Calculated properties

We ran PET-OMAD-S (machine-learned potential) on WTi4C5 [R3m] and found that its E_f is -0.15 eV per atom.

We ran r²SCAN on Al3GaP4S12Se4 [P1] and found that its calculated min. direct gap is 2.524 eV.

We ran GFN1-xTB (tight binding) on AsIn2P [Pm] and found that its Debye temperature ΘD from the average sound velocity is 211.1 K.

When B4InP4Sb [R3m] is calculated with LDA, the calculated energy gap is 0.00 eV.

We ran r²SCAN on AlCu3Nb [Cmcm] and found that its ρ is 7.672 g/cm^3, its avg. NN distance rNN is 2.560 Å, its length of lattice vector a is 4.160 Å, its lattice constant b is 15.54 Å, its c-axis lattice parameter is 4.158 Å and its average nearest-neighbor distance at the 14-coordinate Nb site is 2.786 Å.

When RhCo3N [Pm-3m] is calculated with PET-OMat-S (machine-learned potential), the Hill-averaged shear modulus GH is 97.56 GPa, the Hill-averaged Young's modulus is 251.5 GPa, the C11 is 346.7 GPa, the C12 is 124.3 GPa, the C44 is 89.41 GPa and the νH is 0.289.

We ran GGA-PBEsol on Fe2Pd6Au [Fmmm] (spins ferromagnetic) and found that its atomic volume is 14.3 Å³ per atom.

We ran rSCAN on Au2K2Se4Ti [C222] and found that its E_f is -0.97 eV per atom.

When Ir7In [Fm-3m] is calculated with N12-SX, the calculated energy gap is 0.00 eV.

We ran HSE on NbAs (niobium arsenide) [I41md] (shear strain of +1.5% between the [100] and [001] directions) and found that its calculated energy gap is 0.00 eV. In the lab, unstrained NbAs (I41md) shows a band gap of 0 eV (a metal, no gap).

When Nb3VO8F4 [Pmm2] (on the lattice of TaNb3O8F4) is calculated with HSE, the avg. NN distance rNN is 1.875 Å and the average nearest-neighbor distance at the 6-coordinate V site is 1.966 Å.

When PdAlSn [R3m] (on the lattice of PdInSn) is calculated with r²SCAN, the DOS near EF (about ±0.2 eV) is 0.462 states/eV per atom and the mean magnitude of the group velocity on the Fermi surface is 7.122 10⁵ m/s.

We ran r²SCAN on Sn2Se3 (tin sesquiselenide) [R-3] and found that its ρ is 5.464 g/cm^3, its avg. NN distance rNN is 2.783 Å, its length of lattice vector a is 6.858 Å, its c-axis lattice parameter is 21.24 Å and its average nearest-neighbor distance at the 6-coordinate Sn site is 2.842 Å.

We ran WC on CdCs4Ge2Mg [C2/m] and found that its calculated min. direct gap is 0.212 eV.

We ran HSEsol on LiCa2AgCl6 [R3] (at 1 GPa) and found that its E_onset (α = 10 μm⁻¹) is 6.426 eV, its reflectance R at λ = 589 nm is 7.546 %, its n(589 nm) is 1.758, its extinction coefficient at 589 nm is 0.000, its n(193 nm) is 2.312 and its extinction coefficient at 193 nm is 0.141.

When B2BaIn2O7 [Cmcm] is calculated with SevenNet-l3i5 (machine-learned potential), the E_f is -2.17 eV per atom.

When Cd3Be5S4Se4 [P3m1] (at 16 GPa) is calculated with r²SCAN, the effective mass of electrons is 0.33 mₑ.

When ScAlBr6 [Fm-3m] (on the lattice of ScGaBr6) is calculated with TASK, the effective mass of electrons is 0.53 mₑ.

When Ga2TeSe [P63mc] is calculated with LDA, the calculated min. direct gap is 0.310 eV. In the lab, GaTe0.5Se0.5 (alloy, monoclinic, C2/m) shows a band gap of 1.8 eV (nanostructure, photoluminescence).

We ran LDA on SSeTa [R3m] (R3m atomic arrangement with 25% mixed pairs) (remark: doubtful: it includes the strain energy of another functional's geometry) and found that its energy per atom referenced to the R3m-ordered phase with 15% unlike pairs is -10.70 meV per atom.

When ScBi (scandium bismuthide) [Pm-3m] is calculated with rSCAN, the E_f is -0.49 eV per atom.

We ran MS-PBEl on Mn3Si (trimanganese silicide) [Fm-3m] (under biaxial strain of +0.5% in the (001) plane) and found that its DOS near EF (about ±0.2 eV) is 0.465 states/eV per atom, its mean magnitude of the group velocity on the Fermi surface is 2.766 10⁵ m/s, its spin polarisation of the electronic states near the Fermi level is -87.86 % and its maximum local spin moment is 1.402 μB. In experiments on unstrained Mn3Si (Fm-3m), the ordered moment is 1.72 μB (single crystal, for Mn, single-crystal neutron diffraction).

When Ge10PbSn5 [P3m1] is calculated with SCAN (remark: doubtful: it includes the strain energy of another functional's geometry), the E_f is 0.11 eV per atom.

When As4La2MnRu3 [P-4m2] is calculated with r²SCAN, the magnetic moment per atom is 0.36 μB/atom.